DFT results

With r2SCAN meta-GGA, we obtain for FeCo7 (space group P4/mmm) a net moment of 1.91 μB/atom.
With vdW-DF2, we obtain for iron niobium sulfide (FeNbS4) (space group P-6m2) ((0001) plane strained biaxially by +4.5%) a net moment of 0.30 μB/atom.
With GGA-PBE, we obtain for Co5Pt2Cu intermetallic (space group P3m1) ((0001) plane strained biaxially by +1%) a net moment of 1.13 μB/atom.
Calculations on Fe3Ni6GeSi2 (space group P-3m1) with GGA-PBEsol yield a net moment of 0.78 μB/atom.
Calculations on cobalt selenide (CoSe2) (space group Pa-3) (lattice parameters set to CoTe2 values) with GGA-PBEsol yield a net moment of 0.33 μB/atom.
With GGA-PBE, we obtain for CsCl-type CoSi a net moment of 0.28 μB/atom.
With HSE06 hybrid DFT, we obtain for a 2D slab of chromium iron bromide (CrFeBr6) (remark: not the ground state; doubtful) a net moment of 0.50 μB/atom.
Calculations on K2Co4Zn2O7 (space group P42/mnm) with r2SCAN meta-GGA yield a net moment of 0.00 μB/atom.
Calculations on Fe5Co4Ni intermetallic (space group Cmmm) ((001) plane strained biaxially by +1.6%) with GGA-PBEsol yield a net moment of 2.12 μB/atom. Experimentally, unstrained Fe5Co4Ni (alloy, Im-3m) has a saturation moment per atom of 2.126 μB (300 K, VSM saturation at room temperature).
Calculations on rubidium manganese antimonide (RbMnSb) (space group P4/nmm) with GGA-PBEsol yield a net moment of 0.00 μB/atom.
With r2SCAN meta-GGA, we obtain for SmPdGa3 intermetallic (space group I-4m2) a net moment of 1.17 μB/atom.
With GGA-PBEsol, we obtain for Sm2O2Te (space group I4/mmm) a net moment of 2.01 μB/atom.
Calculations on bismuth vanadium selenide (BiVSe4) (space group P-6m2) with HSE06 hybrid DFT yield a net moment of 0.18 μB/atom.
With DFT-LDA, we obtain for manganese bromide (MnBr2) (space group C2/m) (3 GPa) a net moment of 0.00 μB/atom.
With PW91, we obtain for cubic LaCoO3 (1.5 GPa) a net moment of 0.26 μB/atom. When LaCoO3 (phase not stated) is measured, the saturation moment per atom is 0.14 μB (film, 10 K, epitaxially strained on LSAT(111)).
Calculations on lanthanum vanadium oxide (LaV3O9) (space group P21/m) with r2SCAN meta-GGA yield a net moment of 0.00 μB/atom.